{"compound": "K2GeSe3", "space_group": "No. 2", "method": "TASK", "calculated energy gap [eV]": 2.7}
{"compound": "Cs6Au3Hg", "space_group": "P21/m", "method": "r2SCAN", "calculated energy gap [eV]": 0.0}
{"compound": "VO(AsO4)", "space_group": "No. 9", "method": "DD-r2SCANH with spin-orbit coupling", "calculated energy gap [eV]": 4.5}
{"compound": "β-Li3PO4", "experiment": "Li3PO4 (γ, Pnma): band gap = 8.0 eV (single crystal)", "method": "r2SCAN+rVV10", "calculated energy gap [eV]": 6.8}
{"compound": "LaZnPO", "space_group": "No. 129", "experiment": "band gap = 1.5 eV (approximate)", "method": "DD-r2SCANH with spin-orbit coupling", "calculated energy gap [eV]": 1.5}
{"compound": "MgCd2Se3", "space_group": "Cc", "method": "DD-RSH-CAM with spin-orbit coupling", "calculated energy gap [eV]": 2.7}
{"compound": "SrMg2N2", "space_group": "No. 164", "method": "evGW0", "calculated energy gap [eV]": 3.5}
{"compound": "Cd2Sn2AsP3", "space_group": "C2", "method": "HSE06", "calculated energy gap [eV]": 0.9}
{"compound": "Y3BiS6", "space_group": "P21/m", "method": "r2SCAN", "calculated energy gap [eV]": 1.6}
{"compound": "HfS3", "space_group": "P21/m", "system": "start: r²SCAN", "experiment": "band gap = 2.45 eV (monoclinic P2_1/m, single crystal, UV-VIS absorption)", "method": "GW (G₀W₀@r2SCAN)", "calculated energy gap [eV]": 2.3}
{"compound": "GaAlSb2", "space_group": "No. 160", "method": "DD-RSH-CAM with spin-orbit coupling", "calculated energy gap [eV]": 0.9}
{"compound": "HoAsO4", "space_group": "No. 141", "method": "HSE06", "remark": "4f levels left out", "calculated energy gap [eV]": 6.1}
{"compound": "Li5YS4", "space_group": "No. 12", "method": "evGW0", "calculated energy gap [eV]": 4.6}
{"compound": "AgHg2BS4", "space_group": "No. 31", "method": "HSE06", "calculated energy gap [eV]": 1.6}
{"compound": "Rb2Na2TiO4", "space_group": "I-42m", "method": "r2SCAN", "calculated energy gap [eV]": 3.5}
{"compound": "ScSb3S6", "space_group": "No. 148", "method": "HSE06", "calculated energy gap [eV]": 2.3}
{"compound": "α-P4S4", "space_group": "No. 15", "method": "HSE06", "calculated energy gap [eV]": 2.9}
{"compound": "MgTiF6", "space_group": "No. 225", "method": "PBE0", "calculated energy gap [eV]": 7.7}
{"compound": "Li2HfWO6", "space_group": "No. 146", "method": "r2SCAN", "calculated energy gap [eV]": 3.6}
{"compound": "Rb7O2Br3", "space_group": "No. 139", "method": "HSE06", "calculated energy gap [eV]": 1.7}
{"compound": "Bi2ZnO5", "space_group": "No. 61", "method": "HSE06", "calculated energy gap [eV]": 1.4}
{"compound": "BaTi3Nb4O17", "space_group": "Cmcm", "method": "r2SCANh", "calculated energy gap [eV]": 3.6}
{"compound": "BaGa2Te2Se2", "space_group": "No. 66", "method": "HSE06", "calculated energy gap [eV]": 1.9}
{"compound": "matlockite (PbClF)", "experiment": "band gap = 5.2 eV (single crystal, reflection spectroscopy)", "method": "HSE06", "calculated energy gap [eV]": 4.5}
{"compound": "PbSb2O6-type SrSb2O6", "experiment": "band gap = 5.0 eV (powder, optical)", "method": "HSE06", "calculated energy gap [eV]": 4.8}
{"compound": "CdInSbTe", "space_group": "No. 160", "method": "HSE06", "calculated energy gap [eV]": 0.7}
{"compound": "CaMn4O8", "space_group": "No. 14", "method": "HSE06", "calculated energy gap [eV]": 2.9}
{"compound": "Ca16Zr9Ta7O41N7", "space_group": "No. 1", "method": "HSE06", "calculated energy gap [eV]": 3.4}
{"compound": "Fe13Ir3", "space_group": "No. 123", "method": "r2SCAN", "calculated energy gap [eV]": 0.0}
{"compound": "Ca2InRuO6", "space_group": "C2/m", "method": "HSE06", "calculated energy gap [eV]": 2.4}
{"compound": "NaH3Se2O6", "space_group": "No. 14", "experiment": "optical gap = 4.9 eV (single crystal, 298 K, approximate value, optical absorption edge)", "method": "HSE06", "calculated energy gap [eV]": 5.7}
{"compound": "ZnAl2GeN4", "space_group": "I-42m", "method": "DD-RSH-CAM with spin-orbit coupling", "calculated energy gap [eV]": 4.9}